According to DFT-r2SCAN, magnesium vanadium oxide (MgV₂O₆) (C2/m) (+0.8% biaxial strain parallel to (001)) (remark: doubtful: this method may have relaxed the cell to another structure than the given one) has a lowest optical-branch frequency at the BZ center (negative for an imaginary mode) of 102.7 cm^-1 and a ⟨ε_∞⟩ of 3.861.
At the DFT-HSE06 level, Rh4NiPtAl6 (I4/mmm) shows a lowest optical-branch frequency at the BZ center (negative for an imaginary mode) of 85.27 cm^-1.
At the DFT-PBEsol level, tantalum aluminum silicide (Ta₂Al₃Si) (Fmmm) shows a lowest optical-branch frequency at the BZ center (negative for an imaginary mode) of 69.20 cm^-1.
At the DFT-r2SCAN level, tantalum oxide (Ta₂O₅) (C2/m) shows a lowest optical-branch frequency at the BZ center (negative for an imaginary mode) of 93.95 cm^-1 and a polarization-averaged long-wavelength refractive index of 1.881. Experiment gives Ta2O5 (phase not stated) a refractive index of 2.28 (at 400 nm).
At the DFT-HSE06 level, Sr₂Sb₂O₅ (C2/m) shows a lowest optical-branch frequency at the BZ center (negative for an imaginary mode) of 57.30 cm^-1.
At the PET-OMAD-S (machine-learned potential) level, anatase TiO₂ (I4₁/amd) (+1.6% uniaxial strain parallel to [001]) shows a lowest optical-branch frequency at the BZ center (negative for an imaginary mode) of 131.5 cm^-1, a directionally averaged lattice thermal conductivity κ_L at 300 K of 8.723 W m⁻¹ K⁻¹, a lattice thermal conductivity perpendicular to the c axis at 300 K of 10.43 W m⁻¹ K⁻¹, a c-axis component of the lattice thermal conductivity tensor at 300 K of 5.307 W m⁻¹ K⁻¹ and a mean phonon thermal conductivity κ_ph at 300 K, excluding phonon-isotope scattering of 8.747 W m⁻¹ K⁻¹. Measurements on TiO2 (I41/amd) find a thermal conductivity of 13.9 W/(m K) (film, 345 nm, in the basal plane, 295 K, beam-offset time-domain thermoreflectance) and a thermal conductivity of 4.3 W/(m K) (film, 345 nm, along c, 295 K, time-domain thermoreflectance). Measurements on TiO2 (anatase, I41/amd) find a thermal conductivity of 5.7 W/(m K) (300 nm polycrystalline sputtered film, through-thickness, electrical conductivity below 3 S/m, pulsed light heating thermoreflectance).
At the DFT-r2SCAN level, hafnium niobium carbide (HfNbC₂) (P6̄m2) shows a lowest optical-branch frequency at the BZ center (negative for an imaginary mode) of 205.5 cm^-1, a basal-plane resistivity due to electron-phonon scattering at 300 K of 36.41 uOhm cm, a phonon resistivity ρ_ph parallel to c at T = 300 K of 9.796 uOhm cm, a λ_ep of 0.455 and an electron mean free path λ (300 K) of 8.369 nm.
According to rVV10, Mg2GeZnO4 (Pmm2) (on the lattice of Mg2SnZnO4) has a lowest optical-branch frequency at the BZ center (negative for an imaginary mode) of -215.6 cm^-1.
According to SevenNet-l3i5 (machine-learned potential), Mg₂SnGeO₆ (R3) has a lowest optical-branch frequency at the BZ center (negative for an imaginary mode) of 160.8 cm^-1.
At the DFT-PBEsol level, La₄Se₃O₄ (Amm2) shows a lowest optical-branch frequency at the BZ center (negative for an imaginary mode) of 32.35 cm^-1.
According to HSE06+D3(BJ), As₂Se₃ (C2/m) (uniaxial [100] strain of +3%, laterally clamped) has a lowest optical-branch frequency at the BZ center (negative for an imaginary mode) of 52.08 cm^-1.
At the PET-OMat-S (machine-learned potential) level, LaNi2Ga (R-3m) shows a lowest optical-branch frequency at the BZ center (negative for an imaginary mode) of 84.39 cm^-1.
At the GFN1-xTB (tight binding) level, Al₂PAs (P3m1) (under biaxial strain of +2.4% in the (0001) plane, other dimensions fixed) shows a lowest optical-branch frequency at the BZ center (negative for an imaginary mode) of 72.52 cm^-1.
According to EAM (force field), TiPd7 (I4/mmm) (+2.4% biaxial strain in the (100) plane, other dimensions held) has a lowest optical-branch frequency at the BZ center (negative for an imaginary mode) of 67.85 cm^-1.
At the DFT-HSE06 level, the Hf-Pd-Ag-Ga compound HfPdAgGa (F4̄3m) shows a lowest optical-branch frequency at the BZ center (negative for an imaginary mode) of 104.2 cm^-1.
At the DFT-r2SCAN level, CsAgF2 (R-3m) (on the lattice of RbAgF2) shows a lowest optical-branch frequency at the BZ center (negative for an imaginary mode) of 66.04 cm^-1, a ⟨ε_∞⟩ of 2.551, a polarization-averaged long-wavelength refractive index of 1.597 and a signed birefringence (n_ε − n_ω) of -0.025.
According to DFT-HSE06, the Mo-Cu-Ni compound MoCu₂Ni (P4/mmm) (remark: doubtful: a missing or small moment may come from starting with too little spin, or none) has a lowest optical-branch frequency at the BZ center (negative for an imaginary mode) of 87.57 cm^-1.
According to DFT-r2SCAN, Sn2GeSiO8 (Cmmm) has a lowest optical-branch frequency at the BZ center (negative for an imaginary mode) of 130.1 cm^-1, a directionally averaged lattice thermal conductivity κ_L at 300 K of 27.73 W m⁻¹ K⁻¹ and a mean phonon thermal conductivity κ_ph at 300 K, excluding phonon-isotope scattering of 28.71 W m⁻¹ K⁻¹.
At the DFT-PBEsol level, Li₃Cl₂At (Imm2) (+2.4% biaxial strain parallel to (001)) shows a lowest optical-branch frequency at the BZ center (negative for an imaginary mode) of 60.84 cm^-1, a ⟨ε_∞⟩ of 3.182 and a polarization-averaged long-wavelength refractive index of 1.784.
At the DFT-PBEsol level, the Co-Zn-Sn compound Co₂ZnSn (Fm3̄m) (under biaxial strain of +2.4% in the (110) plane, other dimensions fixed) shows a lowest optical-branch frequency at the BZ center (negative for an imaginary mode) of 151.1 cm^-1.
At the DFT-r2SCAN level, Ga₃Al₂P₂Sb₃ (R3m) (+1% biaxial strain parallel to (0001)) shows a lowest optical-branch frequency at the BZ center (negative for an imaginary mode) of 38.33 cm^-1.
At the DFT-PBEsol level, 211 MAX phase V₂AlC (-1% uniaxial strain parallel to [112̄0]) shows a lowest optical-branch frequency at the BZ center (negative for an imaginary mode) of 110.4 cm^-1.
At the DFT-PBEsol level, Ti2W (I4/mmm) (+1.5% biaxial strain in the (001) plane) shows a lowest optical-branch frequency at the BZ center (negative for an imaginary mode) of 167.0 cm^-1.
At the DFT-PBEsol level, Sr2Mn2OTe2F2 (I4/mmm) (-1.5% uniaxial strain along [110]) shows a lowest optical-branch frequency at the BZ center (negative for an imaginary mode) of 64.17 cm^-1.
At the r²SCAN+D3(BJ) level, NBrCl (P1̄) shows a lowest optical-branch frequency at the BZ center (negative for an imaginary mode) of 28.89 cm^-1.
According to PET-OMat-S (machine-learned potential), scandium zirconium nitride (Sc₂ZrN₂) (Immm) has a lowest optical-branch frequency at the BZ center (negative for an imaginary mode) of 189.3 cm^-1.
According to DFT-r2SCAN, MgHg3Se3Te (P3m1) has a lowest optical-branch frequency at the BZ center (negative for an imaginary mode) of 16.51 cm^-1.
At the DFT (LDA) level, SrZn2Y (Fm-3m) shows a lowest optical-branch frequency at the BZ center (negative for an imaginary mode) of 84.54 cm^-1.
At the DFT-PBEsol level, nickel boride (Ni₂B) (I4/mcm) (-1.2% uniaxial strain parallel to [001]) shows a lowest optical-branch frequency at the BZ center (negative for an imaginary mode) of 164.3 cm^-1.
At the DFT-PBEsol level, Hf₃Pt₃Ge₂C (I4̄m2) shows a lowest optical-branch frequency at the BZ center (negative for an imaginary mode) of 48.09 cm^-1.
At the PET-MAD-S 1.6 (machine-learned potential) level, Ra₂CdSeO₆ (Fm3̄m) shows a lowest optical-branch frequency at the BZ center (negative for an imaginary mode) of 107.1 cm^-1.
At the DFT (LDA) level, the La-Ag-Ga-Al compound LaAgGa₂Al (I4̄m2) shows a lowest optical-branch frequency at the BZ center (negative for an imaginary mode) of 67.86 cm^-1.